At the DFT-PBEsol level, Ag2CuSn (space group #156) shows a DOS within ~0.2 eV of E_F of 0.345 states/eV per atom.

According to DFT-PBE, MgSiAs2 (space group #33) has a volume per atom of 24 Å^3/atom.

At the DFT-PBEsol level, purple plague (AuAl2) (space group Fm-3m) (-0.8% uniaxial strain along [001]) (remark: without LO-TO splitting) shows an ω_max(Γ) of 275 cm-1.

According to rigid-ion Morse (force field), ordered Ba0.5Sr0.5TiO3 (space group #6) (+2.25% uniaxial strain along [010], other dimensions held) (remark: doubtful) has a strain-induced change in total energy of 4.314 meV/atom and a uniaxial stress (+ tensile, − compressive) of 4.754 GPa.

At the DFT-PBE level, B2 CoGa (space group Pm-3m) shows a DOS within ~0.2 eV of E_F of 0.630 states/eV per atom and a mean magnitude of the group velocity on the Fermi surface of 2.655 10⁵ m/s.

At the DFT (r2SCAN) level, ordered Ga0.5Al0.5As0.5P0.5 (space group #8) shows a shortest Ga–neighbor distance in the first coordination shell of 2.361 Å and a longest center-to-vertex distance in the Ga coordination polyhedron of 2.455 Å.

According to DFT (r2SCAN), V2GeO5 (space group #36) has a largest single-site spin moment (m_max) of 1.820 μ_B.

According to HSE06@PBE, ordered W0.5Mo0.5O3 (space group #25) (+2.4% biaxial strain in the (001) plane, other dimensions held) has a calculated minimum direct band gap of 2.247 eV.

According to DFT-PBE, Ag4SiCO6 (space group #5) has a ⟨d⟩ from the Ag site to its 4 NNs of 2.489 Å.

At the DFT-PBE level, orthorhombic perovskite BaTiO3 (-2% biaxial strain in the (001) plane) shows a strain-induced change in total energy of 10.80 meV/atom and an average in-plane stress (tensile positive) of -6.750 GPa.

At the SevenNet-0 (machine-learned potential) level, HfZr2NbO8 (space group #38) shows a volume per atom of 11 Å^3/atom.

At the DFT-PBEsol level, Au (remark: doubtful) shows a C11 of 193.9 GPa, a C12 of 165.7 GPa, a Poisson's ratio from the Hill-averaged bulk and shear moduli of 0.430 and a longitudinal wave speed c_L in a polycrystal of 3.321 km/s. Measurements on it find a C11 of 201.6 GPa (single crystal, 0 K), a C12 of 163 GPa (single crystal, 300 K), a Poisson's ratio of 0.42 and a longitudinal speed of sound of 3.24 km/s (approximate).